DFT results

ILa5Se4 (space group No. 166) | r²SCAN | bulk modulus B 60 GPa
ScGeTe4 (space group Cmc21) | r²SCAN+rVV10 | mean atomic volume 29.7 Å^3/atom
Cd4Rb3 (space group No. 63) | r²SCAN | photon-energy span of the hyperbolic band 0.00 eV | C* (CIE L*C*h) 4 | CIELAB lightness 76 | a* (CIE 1976 L*a*b*) 3 | CIE 1976 colour parameter b* -2 | lowest plasma energy E_p over electric-field directions 1.44 eV
Nb6O29Sr14 (space group No. 1) | HSE06 | ε_inf 3.48 | lowest optical phonon frequency at Γ 31 cm-1 | maximum zone-center phonon frequency with LO-TO splitting 868 cm-1
In2O7V2 (space group No. 227) | r²SCAN (remark: the magnetic order is undecided) | largest atomic magnetic moment 0.80 μ_B | magnetisation μ_0M 0.20 T | energy of the lowest non-ferromagnetic order relative to the ferromagnetic state 1 meV per magnetic atom
Co4Ga3V (space group No. 139) | r²SCAN | theoretical density 8.77 g cm⁻³ | energy relative to competing phases 5 meV per atom | crystal binding energy relative to isolated atoms 4.26 eV per atom | total DOS at the Fermi energy 0.48 per eV per atom
MgCd7Te8 (space group F-43m) | HSEsol | heat of formation -0.60 eV per atom
Pd4Cu3Al2 (space group P-3m1), (10-10) surface | r²SCAN | γ_surf 1.78 J m⁻²
CaGe2Mn2 (space group No. 139) | r²SCAN | net magnetic moment μ 0.00 μB per atom
Sb2SiTi5 (space group No. 140) | r²SCAN | shear modulus 72 GPa | modulus of elasticity in tension 183 GPa
NOTi3 (space group No. 44) | r²SCAN | bulk modulus B 205 GPa
B2PrRu3 (space group No. 191) | phonons alone in PBEsol, at 300 K | electron mean free path at 300 K 4.0 nm
BaGaIO6 (space group No. 149) | HSE06 | net magnetic moment μ 0.00 μB per atom
F2O6S2Sn (space group No. 14), (110) face | r²SCAN | γ_surf 0.16 J m⁻²
RhSSn (space group No. 14) | r²SCAN+rVV10 | mean atomic volume 18.5 Å^3/atom
NbPd7 (space group No. 65), (110) face | r²SCAN | γ_surf 1.76 J m⁻²
B2 HgMn | r²SCAN | mean atomic volume 18.3 Å^3/atom [experiment: volume = 18.21 Å³/atom (diffraction)]
N4PtSr8 (space group No. 166) | r²SCAN+rVV10 | heat of formation -0.73 eV per atom
FeMg2O4 (space group No. 65) | Boltzmann equation in r²SCAN+U (remark: without scattering by spins) | r2SCAN+U Boltzmann-transport phonon thermal conductivity anisotropy factor (highest/lowest direction) at T = 300 K 2.74 | r2SCAN+U BTE phonon thermal conductivity κ_ph in the direction of poorest heat conduction at 300 K 14.63 W m-1 K-1 | κ_l,avg at T = 300 K from r²SCAN+U 23.7 W m-1 K-1
B2Fe5Ni3Y2 (space group No. 183) | r²SCAN | shear modulus 86 GPa | modulus of elasticity in tension 218 GPa
Ba6Li2Zn (space group No. 69) | LDA | heat of formation -0.02 eV per atom
AsCdGaS (space group No. 160) | PBEsol, with the gap widened to HSE06's | optical dielectric constant ε_∞ with the gap opened to match HSE06 8.8 | static dielectric constant ε_0 with a scissor correction to the HSE06 gap 12.1
AgAl3As2Te2 (space group No. 115) | DD-r²SCANH with spin-orbit coupling | excess of the smallest direct bandgap over the fundamental bandgap at the DD-r2SCANH level 0.04 eV
Au5Pd4 (space group No. 139), (411) face | r²SCAN | workfunction 5.23 eV
CuF6Sr2 (space group No. 64) | HSE06 | Λ_50 at 300 K (phonon BTE, HSE06) 20.0 nm | proportion of heat-carrying phonon scattering due to 4-phonon interactions at 300 K (Peierls-Boltzmann equation, HSE06 hybrid functional) 14.7 %
C3Ga2V5 (space group No. 166) | r²SCAN | heat of formation -0.60 eV per atom
alpha-trisilicon tetranitride | HSE06 | calculated energy band gap 6.14 eV [experiment: optical gap = 5.6 eV (powder, diffuse reflectance edge)]
HgS3Sn (space group No. 20) | r²SCAN | theoretical density 5.05 g cm⁻³ | energy relative to competing phases 59 meV per atom | crystal binding energy relative to isolated atoms 2.85 eV per atom
AsInSeZn (space group No. 31), plane: (1 0 0), donors: 5, acceptors: 5, bias: 0.3, permittivity: 19.1 | HSE06 with spin-orbit coupling, on the junction's k-mesh | calculated energy gap E_g of the crystal forming the junction (spin-orbit interaction included) 1.04 eV
In9Rh4Sc11 (space group No. 65) | r²SCAN+rVV10 | theoretical density 6.58 g cm⁻³ | energy relative to competing phases -2 meV per atom | crystal binding energy relative to isolated atoms 4.65 eV per atom | total DOS at the Fermi energy 0.44 per eV per atom
gamma-Ca2SiO4 (space group Pnma) | strained cells' stresses (r²SCAN) | longitudinal modulus M passed to AMSET 169 GPa
Al2GaN3 (space group No. 8) | r²SCAN | κ_ph,a (300 K, r2SCAN BTE) 110.27 W m-1 K-1 | component of the lattice thermal conductivity tensor along b at 300 K (DFT-r2SCAN, BTE) 155.99 W m-1 K-1 | c-axis κ_lat at 300 K from first-principles Boltzmann transport (r²SCAN) 116.51 W m-1 K-1 | Λ at κ_cum/κ_L = 0.5 (r2SCAN phonon BTE, 300 K) 624.8 nm | isotropic average of the lattice thermal conductivity tensor at 300 K without isotopic disorder (phonon Boltzmann equation, r2SCAN meta-GGA) 134.59 W m-1 K-1 | 4-phonon to total scattering rate ratio for heat-carrying modes (phonon BTE, r2SCAN, 300 K) 1.9 %